With HSE06@PBE, we obtain for SnGe5N8 in R-3m (-0.8% biaxial strain in the (11-20) plane) a calculated direct band gap of 2.698 eV.

Calculations on ZrSiO4 in I41/amd (-0.75% biaxial strain in the (001) plane) with HSE06@PBE yield a calculated direct band gap of 7.320 eV.

Calculations on Ba2ZrSnO6 in Fm-3m with PBE yield a calculated direct band gap of 3.873 eV. In experiments on BaZr0.5Sn0.5O3 (alloy, Pm-3m), the band gap is 4.2 eV (UV-vis diffuse reflectance at room temperature).

With HSE06@PBE, we obtain for Sb2Se2Te in R-3m, no. 166 (+1% biaxial strain in the (0001) plane) a calculated direct band gap of 0.427 eV.

Calculations on TiO2 in Fd-3m with HSE06 yield a calculated direct band gap of 4.827 eV. Experimentally, TiO2 (anatase, I41/amd) has a smallest direct gap of 3.5 eV.

Calculations on LiSbS2 in R-3m with GW (G0W0 from PBE) yield a calculated direct band gap of 1.431 eV.

With PBEsol, we obtain for LuSc3Ga2Al2O12 in R3 (+2.4% uniaxial strain along [0001]) a calculated direct band gap of 4.146 eV.

With HSE06@PBE, we obtain for alpha-anhydrous magnesium sulfate a calculated direct band gap of 7.817 eV.

Calculations on NaAg3I4 in P-43m (+0.75% biaxial strain in the (001) plane) with PBEsol yield a calculated direct band gap of 1.663 eV.

Calculations on Lu2Si2O7 (lutetium disilicate) in C2/m, no. 12 (+2% biaxial strain in the (001) plane) with optB88-vdW yield a calculated direct band gap of 4.585 eV. Measurements on unstrained Lu2Si2O7 (C2/m) find an optical gap of 7.15 eV (10 K, exciton peak in synchrotron VUV luminescence excitation).

With PBE0@PBE, we obtain for GaAlBaO3H2 in P-62c, no. 190 (on the lattice of BaAlGaO3F2) a calculated direct band gap of 4.602 eV.

With HSE06, we obtain for LiK5Se3 in P-62m, no. 189 a calculated direct band gap of 2.246 eV.

With HSE06@PBE, we obtain for thortveitite-type magnesium diarsenate (-1.6% uniaxial strain along [100]) a calculated direct band gap of 5.172 eV.

With GW (G0W0 from PBE), we obtain for Al3P2As in I-4m2, no. 119 a calculated direct band gap of 2.570 eV.

With GW (G0W0 from LDA), we obtain for ordered Mg0.5Zn0.5O in P3m1, no. 156 (-0.5% uniaxial strain along [1-100]) a calculated direct band gap of 3.641 eV. In the lab, Mg0.5Zn0.5O (alloy, P63mc) shows a band gap of 4.5 eV (film).

With PBEsol, we obtain for Rb2TeO3 (rubidium tellurite) in C2/m, no. 12 (+1% biaxial strain in the (010) plane) a calculated direct band gap of 3.652 eV.